First-principles data

| Crystal | Symmetry | System | Method | Remark | Calculated band gap [eV] | measured |
|---|---|---|---|---|---|---|
| CaTiPd4P4 | C2/m | - | DFT (PBE) | - | 0.00 | - |
| osmium diantimonide (OsSb2) | Pnnm | - | GW (G₀W₀@PBE) | - | 0.77 | band gap 0.2 eV |
| Ge2SiN4 | P2_1/m | ε_biax = -0.75% in the (001) plane | r2SCAN+D3(BJ) | - | 3.50 | - |
| lutetium (Lu) | P6_3/mmc | ε_biax = +1% in the (0001) plane | r2SCAN meta-GGA | - | 0.00 | unstrained Lu (P63/mmc): band gap 0 eV (a metal, no gap) |
| TaNbW2C2N2 | Pmm2 | +4.5% (001) biaxial strain, out-of-plane dimension fixed | DFT (PBE) | - | 0.00 | - |
| Sn2SSe3 | P3m1 | ε_biax = +2% in the (0001) plane | r2SCAN meta-GGA | doubtful | 0.69 | - |
| WMoS2Se2 | P-6m2 | +0.75% uniaxial strain along [1-100] | PBE0 | - | 2.02 | WMoS2Se2 (alloy, P63/mmc): optical gap 1.74 eV (nanostructure, UV-Vis absorbance) |
| ScGa2AlO6 | P4/mmm | at 6 GPa | DFT (PBEsol) | - | 0.00 | - |
| BaSrMgTeO6 | F-43m | - | HSE06@PBE | - | 3.63 | - |
| LaYTe3 | P3m1 | - | DFT-LDA | - | 0.49 | - |
| Al3GaBi4 | P-43m | +1% (001) biaxial strain, out-of-plane dimension fixed | HSEsol | - | 0.17 | - |
| WSeTe | - | sheet, +2.25% uniaxial strain along a shortest lattice vector | HSE06@PBE | - | 1.84 | - |